DFT results

Task: estimate the vdW-DF-C09 result for Sr2Fe2OS2F2 (I4/mmm, no. 139).
Answer: volume 15.5 Å³/atom
Experimentally, Sr2Fe2OS2F2 (I4/mmm) has a volume of 16.32 Å³/atom (293 K, diffraction).

Q: What does DFT (PBE) give for PbB2GeO6 (R-3)?
A: The volume is 11.4 Å³/atom.

Q: What does MEAM (force field) give for MnCoNi2 (Pmmm, no. 47)?
A: The volume is 11.3 Å³/atom.

Q: What does DFT (PBEsol) give for La3Ge2N3O4 (I-4m2, no. 119)?
A: The volume is 12.5 Å³/atom.

Q: What does PET-MAD-S 1.6 (machine-learned potential) give for HfZr3O8 (I-42m) (+1.5% biaxial strain in the (001) plane)?
A: The volume is 11.5 Å³/atom.

Task: estimate the DFT (r2SCAN) result for WRuAl3 (I4mm, no. 107).
Answer: volume 14.2 Å³/atom

Task: estimate the DFT (PBEsol) result for Sr2CaTi3O9 (P4/mmm) (at 6 GPa).
Answer: volume 11.3 Å³/atom

Task: estimate the DFT (PBEsol) result for BAlSb2 (P3m1, no. 156).
Answer: volume 23.2 Å³/atom